Task: estimate the AM05 result for MgLaCuGa2 in I-4m2.
Answer: enthalpy of formation -0.40 eV per atom

Task: estimate the HSE result for BeHgCdO3 in Imm2.
Answer: computed bandgap 0.84 eV

Task: estimate the r²SCAN result for Ta2WSiC4 in P3m1 (-0.8% biaxial strain in the (0001) plane).
Answer: mean atomic volume 12.7 A^3/atom

Q: What does rVV10 give for tetradymite-type Sb2SeTe2 (at 4 GPa)?
A: The mean atomic volume is 29.7 A^3/atom.
Measurements on Sb2SeTe2 (R-3m) at ambient pressure find a volume of 30.32 Å³/atom (302 K, diffraction).

Task: estimate the r²SCAN+D3(BJ)-ATM result for Sr2ZrTiO6 in C2/m (-1.6% biaxial strain in the (001) plane) (remark: without LO-TO splitting).
Answer: highest optical phonon frequency at Γ 842 cm⁻¹

Q: What does HSE give for LaTiCu2Ga in I-4m2 (on the lattice of LaTiIr2Ga)?
A: The computed bandgap is 0.00 eV.

Task: estimate the PBEsol+DMFT result for TiAgAl in P6_3/mmc (on the lattice of TiPdAl).
Answer: computed bandgap 0.00 eV

Task: estimate the HSE result for BaTiAs2O8 in P-3 (remark: doubtful: two programs disagree under PBEsol).
Answer: cell length c 7.706 Å

Q: What does GGA-PBEsol give for BN in F-43m?
A: The mean atomic volume is 5.9 A^3/atom.
Experimentally, BN (F-43m) has a volume of 5.91 Å³/atom (diffraction).

Task: estimate the rSCAN result for AgSeF6 in Fm-3m (on the lattice of AgTeF6).
Answer: DOS within ~0.2 eV of E_F 0.212 states/eV per atom

Q: What does HSE give for Ta2Ti3CN4 in P-6m2 (remark: doubtful: it includes the strain energy of another functional's geometry)?
A: The enthalpy of formation is -1.23 eV per atom.

Q: What does Stillinger-Weber (force field) give for ordered Cd0.5Zn0.5S in P-4m2 (at 1 GPa)?
A: The mean atomic volume is 21.9 A^3/atom.

Q: What does GGA-PBEsol give for Mn4FeNi3 in Fmm2 (remark: doubtful)?
A: The K_0 is 163 GPa.

Task: estimate the rVV10 result for HfPtS2Se2 in C2/m.
Answer: lowest zone-centre optic mode frequency (negative when imaginary) -69.93 cm⁻¹

Task: estimate the PET-OMat-S (machine-learned potential) result for Mg2Pd in P-3m1.
Answer: mean atomic volume 17.8 A^3/atom

Task: estimate the rigid-ion Morse (force field) result for ordered Mg2Si0.5Ge0.5O4 in F-43m.
Answer: K_0 174 GPa

Q: What does PET-MAD-S 1.6 (machine-learned potential) give for LaSr2Ca3 in P4/mmm?
A: The enthalpy of formation is 0.05 eV per atom.

Task: estimate the HSE result for ordered CuScS0.5Te1.5 in C2 (+1% biaxial strain in the (100) plane).
Answer: computed bandgap 0.48 eV

Q: What does GGA-PBEsol give for BiTeO in I4/mmm?
A: The crystallographic density D_x is 8.391 g/cm3, the average nearest-neighbour interatomic distance is 2.494 Å, the cell parameter a is 4.077 Å, the cell length c is 16.79 Å and the Te-site bond distance averaged over the first neighbor shell is 2.731 Å.

Q: What does HSE give for Mg2ZrPt4Ge in P4/mmm?
A: The computed bandgap is 0.00 eV.

Q: What does HLE16 give for Bi2OSe2 in C2/m (on the lattice of Bi2OS2)?
A: The computed minimum direct band gap is 1.238 eV.

Q: What does r²SCAN give for Au2GaAlO4 in Pnnm?
A: The electron effective mass m* is 0.47 m₀.

Task: estimate the optB88-vdW result for YSeI in Pmmn (-3% biaxial strain in the (001) plane).
Answer: computed bandgap 1.94 eV

Task: estimate the rVV10 result for PdNb2Te6 in C2/m.
Answer: enthalpy of formation -0.34 eV per atom